Computed values

Ga<sub>4</sub>PSb<sub>3</sub> (No. 8); r²SCAN; lowest optical phonon frequency at Γ (imaginary shown as negative): 43.70 1/cm
Ba3Lu2O7 (I4/mmm); r²SCAN; cell parameter a: 4.280 Å; lattice parameter c: 21.86 Å; mass per unit volume: 7.246 g/cm^3; average nearest-neighbor distance ⟨d<sub>NN</sub>⟩: 2.292 Å; distance from barium to the closest atom in its first coordination shell: 2.586 Å; longest center-to-vertex distance in the Ba coordination polyhedron: 3.039 Å
BaTe3 (Cmcm); HSE; theoretical direct gap E<sub>g</sub>,dir: 0.535 eV
AsBa<sub>2</sub>O<sub>7</sub>Sb (No. 74); SevenNet-l3i5 (machine-learned potential); bulk modulus B: 121 GPa
4H hexagonal silver, biaxially strained by +1% in the (0001) plane; GGA-PBEsol; lowest optical phonon frequency at Γ (imaginary shown as negative): 54.74 1/cm
Cd<sub>6</sub>S<sub>5</sub>Se (No. 156); GGA-PBEsol; theoretical direct gap E<sub>g</sub>,dir: 0.682 eV
AgBC<sub>4</sub>N<sub>3</sub>P (No. 160); GGA-PBEsol; bulk modulus B: 42 GPa
Ba2Zn2Sb2O (P63/mmc); PET-OMAD-S (machine-learned potential); C<sub>44</sub>: 35.05 GPa; Poisson's ratio (Voigt–Reuss–Hill average): 0.261; polycrystalline P-wave velocity: 3.668 km/s; polycrystalline shear wave velocity: 2.085 km/s; elastic Debye temperature θ<sub>D</sub>: 234.0 K
ZnTe (Pmmn); r²SCAN; volume per atom: 30.9 Å3/atom; vs experiment: ZnTe (F-43m): volume = 28.08 Å³/atom (diffraction)
MgSe<sub>4</sub>Zn<sub>3</sub> (No. 25); r²SCAN; mass per unit volume: 4.718 g/cm^3; average nearest-neighbor distance ⟨d<sub>NN</sub>⟩: 2.468 Å; cell parameter a: 4.051 Å; b-axis lattice constant: 8.119 Å; lattice parameter c: 5.739 Å; average of the 4 shortest interatomic distances from the Se site: 2.485 Å
CGe<sub>4</sub>Pb (No. 156), constrained to the SnGe<sub>4</sub>C lattice; GGA-PBEsol; lowest optical phonon frequency at Γ (imaginary shown as negative): 25.71 1/cm
NiSi (nickel monosilicide) (No. 59); r²SCAN; theoretical bandgap energy: 0.00 eV; vs experiment: NiSi (Pnma): band gap = 0 eV (a metal, no gap)